Task: estimate the DFT-HSE06 result for a neutral Se vacancy in Cd4S3Se (P-4m2) (32-atom cell).
Answer: calculated width of the largest electronic gap close to E_F 1.993 eV and calculated energy of the lowest unoccupied state relative to the highest occupied state 1.993 eV

Q: What does DFT-HSE06 give for Cu-site Sb in BC4CuN4 (P-43m, no. 215) (1 in 4)?
A: The calculated width of the largest electronic gap close to E_F is 2.266 eV and the calculated energy of the lowest unoccupied state relative to the highest occupied state is 2.266 eV.

Q: What does DFT-PBEsol give for Se-site P (site 3 of 3) in a sheet of SSe3Zr2 (1 in 18)?
A: The calculated width of the largest electronic gap close to E_F is 0.299 eV and the calculated energy of the lowest unoccupied state relative to the highest occupied state is 0.000 eV.

Task: estimate the B1WC result for neutral Sb on the As site (site 1 of 4) in Al7As4Sb3 (Cm, no. 8) (28-atom cell).
Answer: calculated width of the largest electronic gap close to E_F 1.569 eV and calculated energy of the lowest unoccupied state relative to the highest occupied state 1.569 eV
When Al7As4Sb3 (alloy, F-43m) is measured, the band gap is 1.64 eV (film, photocurrent spectrum).